| Crystal | Symmetry | System | measured | Theory | Remark | Result |
|---|---|---|---|---|---|---|
| Li₂NbOsN₆ | R3̄ | in the unit cell of Li₂NbOsO₆ | - | PBEsol | - | N(E) within ~0.2 eV of E_F 0.878 states/eV per atom |
| MnFePtNi | Pmmm | shear strain of +4.5% between the [100] and [010] directions | - | PBEsol | - | N(E) within ~0.4 eV of E_F 0.911 states/eV per atom; highest spin magnetic moment among all atomic sites 3.008 μ_B; energy relative to the unstrained structure 12.22 meV/atom; shear stress component 7.051 GPa |
| Ti₃P₂S₃ | P6̄2m | (0001) in-plane biaxial strain of -1.5% | - | PBE | - | N(E) within ~0.2 eV of E_F 0.299 states/eV per atom; energy relative to the unstrained structure 7.383 meV/atom; average in-plane stress (tensile positive) -4.683 GPa |
| Cu₂WS₄ | P4̄2m | - | a = 5.415, c = 5.255 Å (powder XRD) | PBE+D3(BJ) | - | lattice constant a 5.379 Å; lattice parameter c 5.065 Å; ρ 4.976 g/cm^3; mean NN distance 2.261 Å; shortest W–neighbor distance in the first coordination shell 2.243 Å; distance from tungsten to the furthest atom in its first coordination sphere 2.243 Å |
| TiPt₇Si₅Ge₃ | Pm | +2.25% axial strain along [100] at fixed cross-section | - | PBEsol | - | mean NN distance 2.469 Å; shortest Pt–neighbor distance in the first coordination shell 2.390 Å; distance from platinum to the furthest atom in its first coordination sphere 3.118 Å |
| HfV₂Si₃C₆ | P31m | - | - | SCAN | - | N(E) within ~0.4 eV of E_F 0.418 states/eV per atom |
| Co2InSb | C2/m | - | - | PBEsol | - | shortest Sb–neighbor distance in the first coordination shell 2.483 Å; distance from antimony to the furthest atom in its first coordination sphere 2.651 Å |
| SnSb | P-6m2 | - | - | rSCAN | doubtful: it includes the strain energy of another functional's geometry | heat of formation 0.3 eV per atom |
| vacancy-ordered double perovskite Cs₂SnCl₆ | - | - | band gap = 3.9 eV (vacancy-ordered double perovskite) | GW (G₀W₀@PBEsol) | - | calculated smallest valence-to-conduction band gap at the same k-point 5.227 eV |
| ZrTaTi₂Si₄ | Cmmm | - | - | PBEsol | - | ρ 6.483 g/cm^3; mean NN distance 2.622 Å |
| Y2GaInN4 | R3m | - | - | LDA (VWN) | - | calculated smallest valence-to-conduction band gap at the same k-point 1.137 eV |
| ScLuO₃ | P3m1 | - | - | PBEsol | doubtful | harmonic mean of the directional hole effective masses 0.772 m_0 |